hybrid DFT (HSE06) predicts that the (010) face of calcium iridium oxide (CaIrO4) (P2_1/c) (film thickness 7.7 Å) (remark: doubtful) has a largest on-site spin moment of 0.901 Bohr magnetons.
DFT (PBEsol) gives Ba2PoMnO6 (Fm-3m) (remark: not the ground state) a largest on-site spin moment of 2.567 Bohr magnetons.
r²SCAN+rVV10 predicts that double perovskite La2NiRuO6(010) surface (film thickness 5.6 Å) has a largest on-site spin moment of 1.563 Bohr magnetons.
DFT (PBEsol) gives a (110) thin film of cesium lithium iron chloride (Cs2LiFeCl6) (approx. thickness 14 Å, F instead of the outermost Cl) a largest on-site spin moment of 3.876 Bohr magnetons.
HSE12s predicts that Fe2GeO5(001) surface (Cmcm) (film thickness 14.2 Å) has a largest on-site spin moment of 4.230 Bohr magnetons.
hybrid DFT (HSE06) gives the (110) face of titanium iridium cobalt silicide (TiIrCoSi) (F-43m) (film thickness 8.3 Å) (remark: not the ground state) a largest on-site spin moment of 1.758 Bohr magnetons.
hybrid DFT (HSE06) gives a neutral Cu interstitial in LuF3 (Pm-3m) (32-atom cell) (remark: doubtful: two programs disagree under PBEsol) a largest on-site spin moment of 0.557 Bohr magnetons.
DFT-LDA gives CaMnOS(100) surface (Cmc2_1) (film thickness 9.4 Å) (remark: not the ground state) a largest on-site spin moment of 4.698 Bohr magnetons.
HISS gives copper indium chromium sulfide (CuInCr4S8) (F-43m) a largest on-site spin moment of 2.960 Bohr magnetons. In experiments on it, the ordered moment is 2.54 μB (A-site ordered spinel (breathing pyrochlore), for Cr, 2 K, powder neutron diffraction).
DFT (PBEsol) gives the (11-20) face of cobalt osmium fluoride (CoOsF6) (R-3) (film thickness 7.8 Å) a largest on-site spin moment of 2.669 Bohr magnetons.
DFT (PBEsol) predicts that Rb2P2MnS6(010) surface (P2_1/c) (film thickness 12.2 Å) has a largest on-site spin moment of 4.301 Bohr magnetons.
DFT (PBEsol) gives Zn_Al in cubic double perovskite Sr2AlNbO6 (1 of 4 replaced) a largest on-site spin moment of 0.170 Bohr magnetons.
EV93 gives CoAs2O6 (P-31m) (remark: not the ground state) a largest on-site spin moment of 2.691 Bohr magnetons. Experimentally, it has an ordered moment of 2.66 μB (for Co, low-temperature neutron powder diffraction).
HSEsol predicts that Li_Si in 2H-Si (1 of 48 replaced) has a largest on-site spin moment of 0.061 Bohr magnetons.
TM gives neptunium chloride (NpCl3) (P6_3/m) a largest on-site spin moment of 3.920 Bohr magnetons.
sX-LDA gives Sr2CuCrO3S(100) surface (P4/nmm) (film thickness 9.7 Å) a largest on-site spin moment of 3.117 Bohr magnetons.